Calculated properties

cubic perovskite NiKF3; BEEF-vdW; aggregate shear modulus 37.6 GPa; tensile modulus (isotropic) 95.3 GPa; isotropic Poisson's ratio 0.268; stiffness matrix element C11 124 GPa; stiffness matrix element C12 40.3 GPa; stiffness matrix element C13 40.3 GPa [experimental value: shear modulus = 45.6 GPa (VRH average of elastic constants of Rousseau et al.), Poisson's ratio = 0.273 (cubic perovskite, 298 K, Hill average of measured single-crystal elastic constants, ultrasonic pulse)]
η-Sn4Au (Ccce); BEEF-vdW; formation energy per atom -0.03 eV atom⁻¹ [experimental value: Sn4Au (Aea2): formation enthalpy = -39.5 kJ/mol, or -0.0819 eV per atom (by solution calorimetry)]
V2CaO6 (C2/m); HSE06 hybrid DFT (remark: it relaxed far from the starting structure); formation energy per atom -2.69 eV atom⁻¹ [experimental value: formation enthalpy = -2329.3 kJ/mol (single crystal, 298 K)]
VNaSi2O6 pyroxene; SCAN; bulk modulus B 127 GPa [experimental value: bulk modulus = 114.7 GPa (single crystal, single-crystal XRD in diamond-anvil cell to 11 GPa)]
spinel Si3N4, single point on the r2SCAN geometry; CAM-B3LYP; calculated band gap Eg 8.04 eV [experimental value: band gap = 4.8 eV (cubic spinel, powder, soft X-ray absorption and emission spectroscopy)]
FeGe2 (I4/mcm); AM05; mean atomic volume 13.7 Å^3/atom
2-MnP4; MS2; spin magnetic moment of Mn 0.00 μB
K2ReH9 (P-62m), on the r2SCAN structure; DD-r²SCANH with spin-orbit coupling; calculated minimum direct band gap 8.22 eV
orthorhombic LaGaO3 (Pnma); r²SCAN+D3; formation energy per atom -3.02 eV atom⁻¹
half-Heusler TiCoSb (F-43m); DFT-LDA; magnetization M 0.00 μB/atom
Ga3SmK3B12S12I (P6322); vdW-DF2; mean atomic volume 22.1 Å^3/atom [experimental value: volume = 21.05 Å³/atom (293 K, diffraction)]
marcasite RuP2; revTPSS; formation energy per atom -0.61 eV atom⁻¹